With DD-RSH-CAM, we obtain for NaYOsH6 (space group F-43m) (12 GPa) a calculated smallest valence-to-conduction band gap at the same k-point of 5.257 eV.

With mBEEF, we obtain for VMg3Se4 (space group P-43m) a heat of formation of -1.04 eV/atom.

Calculations on Gd2In (space group P6_3/mmc) with HSE06 hybrid DFT yield a DOS within ~0.4 eV of EF of 0.704 states/eV per atom, a spin polarization near the Fermi level of 42.45 % and a maximum local spin moment of 7.469 μB.

With DFT (PBEsol), we obtain for BaSrAg4Ge2Si2 (space group Amm2) (+4.5% biaxial strain in the (001) plane, other dimensions held) a lowest ω_opt(Γ) (< 0 if imaginary) of 37.68 cm-1.

With r2SCAN meta-GGA, we obtain for strontium thioaluminate (space group I422) ((110) plane strained biaxially by +0.8%) a calculated energy gap of 4.35 eV.

Calculations on ordered PbCdSe0.5S0.5Te (space group Pm) with PET-MAD-S 1.6 (machine-learned potential) yield a bulk modulus B of 43 GPa.

Calculations on alpha-quartz silica (space group P3_221) (uniaxially strained by +0.5% along [0001]) with r2SCAN meta-GGA yield a lowest ω_opt(Γ) (< 0 if imaginary) of 128.9 cm-1, a mean κ_lat (T = 300 K) of 6.573 W/(m·K), a κL perpendicular to c at room temperature of 5.163 W/(m·K), a c-axis lattice thermal conductivity at room temperature of 9.393 W/(m·K) and a mean κ_lat of the monoisotopic crystal at room temperature of 6.588 W/(m·K). Measurements on SiO2 (P3221) find a thermal conductivity of 6.2 W/(m K) (in the basal plane, at room temperature, by beam-offset frequency-domain thermoreflectance, on a single crystal). Measurements on unstrained SiO2 (quartz, P3121) find a thermal conductivity of 7.69 W/(m K) (average over directions) and a thermal conductivity of 0.104 W/(cm K) (single crystal, along c, 300 K, recommended values, high purity).

With DFT-LDA, we obtain for LiScTe2 (space group R-3m) (remark: doubtful: the gap is so narrow that the bands may be inverted) a directionally averaged hole effective mass (harmonic mean) of 0.247 mₑ.